At the RPBE level, Tl6SeI4 (thallium selenoiodide) (P4/mnc) (remark: it relaxed far from the starting structure) shows a lattice constant a of 10.304 Å and a lattice constant c of 10.461 Å. Measurements on it find a = 9.178, c = 9.675 Å (diffraction).
At the BEEF-vdW level, GdC2 (I4/mmm) shows a lattice constant a of 3.767 Å and a lattice constant c of 6.310 Å. In experiments on it, a = 3.718, c = 6.275 Å (diffraction).
At the r²SCAN+D4 level, huntite-type gadolinium iron borate shows a lattice constant a of 9.556 Å and a lattice constant c of 7.556 Å. In the lab, it shows a = 9.52, c = 7.544 Å (297 K, diffraction).
At the LDA level, RbCuZrS3 (Cmcm) shows a lattice constant a of 3.679 Å, a lattice constant b of 14.241 Å and a lattice constant c of 9.610 Å. As measured, it has a = 3.76 Å (single crystal, 293 K, single-crystal X-ray diffraction, on the paper's own axes).
According to vdW-DF2, LaNi12B6 (Cmc21) has a lattice constant a of 9.823 Å, a lattice constant b of 7.593 Å and a lattice constant c of 11.370 Å. In the lab, it shows a = 9.598, b = 7.414, c = 11.075 Å (diffraction, on the paper's own axes).
According to r²SCAN+D3, orthorhombic ruthenium sesquisilicide has a lattice constant a of 11.028 Å, a lattice constant b of 8.913 Å and a lattice constant c of 5.512 Å. Experimentally, it has a = 10.991, b = 8.905, c = 5.495 Å (diffraction, on the paper's own axes).
According to LAK, MgBr2 (magnesium bromide) (P-3m1) has a lattice constant a of 3.867 Å and a lattice constant c of 6.302 Å. Experimentally, it has a = 3.82 Å (CdI2 type).
According to HSE06+D3, Cs2In2(Te4O10)(TeO3)2 (P-1) has a lattice constant a of 5.780 Å, a lattice constant b of 7.699 Å, a lattice constant c of 11.189 Å, a cell angle α of 79.19 degrees, a cell angle β of 89.48 degrees and a cell angle γ of 69.41 degrees.